Simulation summary

formula	space group	functional	volume [Å³/atom]	experimental value
TaPd$_3$	P2$_1$/m	PET-MAD-S 1.6 (machine-learned potential)	15.2	TaPd3 (I4/mmm): volume = 15.01 Å³/atom (diffraction)
Cu$_4$Rh$_2$Al$_9$	R3	DFT (r2SCAN)	14.9	-
CsTlCdTiO$_4$	I$\bar{4}$	MACE-MPA-0 (machine-learned potential)	20.2	-
CaYTeSe	R3m	DFT (r2SCAN)	27.6	-
MnAsS$_4$	C2/m	r²SCAN+rVV10	19.2	-
PdSn	P63/mmc	PET-MAD-S 1.6 (machine-learned potential)	20.2	PdSn (Pnma): volume = 18.74 Å³/atom (diffraction)
Ca2PbBr6	P-31m	SevenNet-l3i5+D3(BJ) (machine-learned potential)	33.6	-
Sc$_2$LiAl$_2$	P4/mbm	DFT (r2SCAN)	20.3	-